Simulation summary

* tetragonal ZnMgO₂ (space group #115), +0.5% biaxial strain in the (001) plane: WC V/N 11.9 Å³ per atom
* tetragonal SnMgO₂ (space group #107): SevenNet-l3i5+D3(BJ) (machine-learned potential) V/N 16.8 Å³ per atom
* Al2GaP2As (space group P3m1): GGA-PBE V/N 21.7 Å³ per atom
* rhombohedral Mg₂STe (space group #160): RPBE V/N 29.8 Å³ per atom
* trigonal SnSi₅C₆ (space group #156), -1.2% biaxial strain in the (10-10) plane: GFN1-xTB (tight binding) V/N 11.4 Å³ per atom
* trigonal W₄S₃Se₅ (space group #156): GFN1-xTB (tight binding) V/N 18.0 Å³ per atom
* wurtzite CdS (space group P63mc), at 1 GPa: r²SCAN V/N 24.9 Å³ per atom; vs lab value: CdS (P63mc) at ambient pressure: volume 25.12 Å³/atom (diffraction)
* w-aluminum nitride: SevenNet-l3i5 (machine-learned potential) V/N 10.6 Å³ per atom; vs lab value: volume 10.43 Å³/atom (diffraction)
* hexagonal hafnium nitride (space group #194), -1.6% uniaxial strain along [0001]: PET-MAD-S 1.6 (machine-learned potential) V/N 11.4 Å³ per atom; vs lab value: unstrained HfN (Fm-3m): volume 11.53 Å³/atom (diffraction)
* tetragonal MoReO₆ (space group #90): LDA V/N 13.0 Å³ per atom
* ZrSiC2 (space group R3m): GGA-PBE V/N 13.4 Å³ per atom
* Hf2TiSiO8 (space group Cmm2), +1% biaxial strain in the (100) plane: PET-OMat-S (machine-learned potential) V/N 11.1 Å³ per atom
* trigonal GeSi₃O₈ (space group #143): PET-OMat-S (machine-learned potential) V/N 16.6 Å³ per atom
* NiCu9 (space group P-6m2), -1% uniaxial strain along [11-20]: GGA-PBEsol V/N 11.2 Å³ per atom
* SnWTe4 (space group P-6m2), +1.5% biaxial strain in the (0001) plane: rev-vdW-DF2 V/N 29.0 Å³ per atom
* rock-salt zirconium nitride: GGA-PBE V/N 12.0 Å³ per atom; vs lab value: volume 11.99 Å³/atom (diffraction)